Simulation summary

Calculations on the monoclinic aluminum niobate(001) surface (6.2 Å film) with DFT (PBE) yield a computed E$_{g}$ of 3.66 eV. In the lab, bulk Pd (Fm-3m) shows a band gap of 0 eV (a metal, no gap). With DFT (PBE), we obtain for the (10-10) surface of dhcp Pd (P63/mmc) (4.7 Å film) a computed E$_{g}$ of 0.00 eV. With DFT (LDA), we obtain for In$_{2}$Ga$_{4}$Se$_{3}$S$_{3}$ (Cm) a computed E$_{g}$ of 0.80 eV. Calculations on the (11-20) surface of InAlO3 (R3c) (10.3 Å film) with HSE06@PBE yield a computed E$_{g}$ of 3.41 eV. In the lab, CdTe (P63mc) shows a band gap of 1.47 eV (film, UV-Vis absorption). Calculations on the hexagonal cadmium telluride(11$\bar{2}$0) surface (4.7 Å film) with DFT (PBEsol) yield a computed E$_{g}$ of 2.20 eV. Calculations on Fe2NiSe3 (P21/m) with DFT (LDA) yield a computed E$_{g}$ of 0.00 eV. In experiments on Si0.5Ge0.5 (alloy, amorphous), the optical gap is 1.45 eV (film, hydrogenated a-Si,Ge:H, about 50 at.% Ge, glow discharge, Tauc plot). Calculations on zinc-blende SiGe (F-43m) with DFT (r2SCAN) yield a computed E$_{g}$ of 0.81 eV. Calculations on yttrium scandium fluoride (YScF$_{6}$) (Fm$\bar{3}$m) with hybrid DFT (HSE06) yield a computed E$_{g}$ of 9.41 eV. Calculations on tin lead oxide (SnPbO$_{2}$) (P4mm) with DFT (LDA) yield a computed E$_{g}$ of 0.39 eV. With DFT (PBEsol), we obtain for the CdHgSSe(11$\bar{2}$0) surface (R3m) (4.2 Å film) a computed E$_{g}$ of 1.53 eV. Calculations on GaB$_{5}$Sb$_{6}$ (Cm) with HSEsol yield a computed E$_{g}$ of 0.70 eV. When bulk KI (rocksalt, Fm-3m) is measured, the band gap is 6.0 eV. With HSE06@PBE, we obtain for the NaCl-type potassium iodide(001) surface (14.0 Å film) a computed E$_{g}$ of 4.94 eV. When bulk Si3N4 (amorphous) is measured, the band gap is 5.0 eV (approximate value). Calculations on the β-silicon nitride(0001) surface (7.3 Å film) with HSE06@PBE yield a computed E$_{g}$ of 3.35 eV. Calculations on the SnGeN$_{2}$(010) surface (Ima2) (3.8 Å film) with DFT (PBEsol) yield a computed E$_{g}$ of 0.88 eV. Calculations on the Cd$_{2}$SSe(110) surface (P4/mmm) (8.3 Å film) with r2SCAN+rVV10 (remark: doubtful: so small a gap may close between the k-points) yield a computed E$_{g}$ of 0.07 eV. With DFT (r2SCAN), we obtain for a (110) surface slab of intermetallic PtFe (about 8 Å thick, with Ru for the outermost Fe) a computed E$_{g}$ of 0.00 eV. Calculations on BaCu2B2O6 (I4/mcm) with SCAN (remark: not the ground state) yield a computed E$_{g}$ of 1.25 eV. Calculations on a two-dimensional (2D) nanosheet of tin hydride (Sn$_{3}$H) (with F for the outermost H) with DFT (PBEsol) (remark: doubtful: the gap is so narrow that the bands may be crossed or inverted) yield a computed E$_{g}$ of 0.11 eV. With DFT (r2SCAN), we obtain for the zinc-blende tin carbide(110) surface (F$\bar{4}$3m) (8.9 Å film, hydrogen-capped) a computed E$_{g}$ of 2.07 eV. With r2SCAN+rVV10, we obtain for a two-dimensional (2D) nanosheet of hafnium vanadium selenide (Hf$_{3}$VSe$_{8}$) (C2/m) (2 layers) (remark: doubtful) a computed E$_{g}$ of 0.00 eV. Calculations on the intermetallic Y$_{4}$AgHg$_{2}$In(11$\bar{2}$0) surface (R$\bar{3}$m) (5.2 Å film) with DFT (PBEsol) yield a computed E$_{g}$ of 0.00 eV. In experiments on MgGeO3 (Pbca), the optical gap is 5.68 eV (polycrystal, 295 K, diffuse reflectance). Calculations on ilmenite-type MgGeO3 (R-3) with RPBE yield a computed E$_{g}$ of 4.48 eV. Experiment gives bulk ZnO (P63mc) a band gap of 3.3 eV (298 K). Calculations on the zinc oxide(100) surface (P4$_{2}$/mnm) (11.0 Å film) with HSE06@PBE yield a computed E$_{g}$ of 2.76 eV. Calculations on Cd$_{2}$Hg$_{2}$Zn$_{4}$P$_{4}$Br$_{3}$Cl (Fmm2) with HSE03 yield a computed E$_{g}$ of 1.98 eV.